Simulation summary

[DFT (r2SCAN)] double perovskite Nd2ZnTiO6, (112) facet: γ_surf = 1.23 J m⁻²
[VASP (PBE, initial state)] F–Si(O)(O)–O–Si–CH3 dimer under +0.5% strain: core-level shift (CLS) of O 1s = -0.34 eV, Si 2p CLS (right atom) = 0.36 eV
[DFT-PBE] WP2 in Cmc21, (041) surface: γ_surf = 1.69 J m⁻²
[RPBE] h-zirconium ruthenium phosphide in P-62m, No. 189, (11-21) facet: adsorption energy of intact N2 (RPBE) = -0.31 eV
[DFT (r2SCAN)] double perovskite Ba2ScTaO6, neutral O vacancy (VO): change in total supercell magnetisation on introducing a vacancy = 0.00 Bohr magnetons
[r2SCAN+rVV10] ZnNiSb2F16 in P-1, No. 2: ΔHf = -2.25 eV/atom
[r2SCAN+rVV10] BaTiO3 in Pbcm, (010) surface: γ_surf = 0.83 J m⁻²
[DFT (r2SCAN)] Ba2AuAl in P21/m, No. 11: ΔHf = -0.50 eV/atom
[G₀W₀@r2SCAN] Lu2O2S (lutetium oxysulfide) in P63/mmc, No. 194: lowest direct QP gap from one-shot GW starting from r2SCAN = 4.62 eV, offset of the smallest direct gap above the band gap in G0W0 starting from r2SCAN = 0.00 eV [experiment: Lu2O2S (P-3m1): optical gap = 4.48 eV (at an unstated temperature, by diffuse reflectance, on a powder)]
[DFT (r2SCAN)] Y2PdAg in Fm-3m, (110) surface: work function Φ = 3.26 eV
[r2SCAN+rVV10] Mo2Zn3B2 in Cmmm, No. 65, (010) facet: γ_surf = 1.36 J m⁻²
[r2SCAN+rVV10] CaIn2Te4 in Cccm: calculated energy gap = 1.08 eV
[DFT (r2SCAN)] NaAlF4 (sodium tetrafluoroaluminate) in C2, No. 5: cell volume per atom = 13.5 Å³ per atom [experiment: NaAlF4 (Cmcm): volume = 11.84 Å³/atom (diffraction)]
[CCSD(T) embedded in MP2 and periodic PBE-D3] PH3 adsorbed at the Zn site of MgO(001) under −3% strain: binding energy Eb = 0.183 eV
[r2SCAN+rVV10] PbTi2SnO6 in R-3, No. 148, (11-20) facet: γ_surf = 0.75 J m⁻²
[RPBE] Co2TlP2 in I4/mmm, No. 139, (001) facet: C adsorption energy (RPBE) = 4.76 eV
[DFT (r2SCAN)] tetragonal cobalt(II) selenide in P4/nmm, No. 129: largest atomic magnetic moment = 1.66 Bohr magnetons, saturation magnetization = 0.00 T, absolute value of the spin polarization at EF = 0.0 %, magnetic energy difference ΔE = E_other − EFM (lowest-energy other order) = -58 meV per magnetic atom
[hybrid DFT (HSE06)] BeTe (beryllium telluride) in P42/mnm, No. 136: ΔHf = -0.43 eV/atom
[HSE (33% exact exchange) defect energies in mass action] CuI with 40% CuBr, doped with 10^18.5 cm⁻³ Li, grown at 275 °C with anion share 1: log10 of the compensating charge density in cm⁻³ = 12.44
[DFT (r2SCAN)] YMo6Se8 in R-3, No. 148: mass per unit volume = 6.97 g/cm^3, E_hull (compound itself excluded from the hull) = 13 meV per atom, E_coh per atom = 4.71 eV/atom, total DOS at the Fermi energy = 0.50 per eV per atom
[DFT (r2SCAN)] SbPO4 (antimony phosphate) in P21/m, No. 11: cell volume per atom = 14.0 Å³ per atom
[RPBE] Cu3Pd on Ir(111) at 35 °C and 100 Pa: lowest exchange energy Eex with the second layer = 1.06 eV, energy barrier for O + H = 0.95 eV
[an estimate of the light of Eu²⁺ (r2SCAN+U ΔSCF and a learned potential's force constants, scaled to measurement)] KBa4B3N6 in R-3m, No. 166, site: Ba2: predicted 5d → 4f emission energy Eem of Eu²⁺ = 1.96 eV
[DFT (r2SCAN)] LaRuSn in P4/nmm, No. 129: magnetic moment per atom = 0.00 Bohr magnetons per atom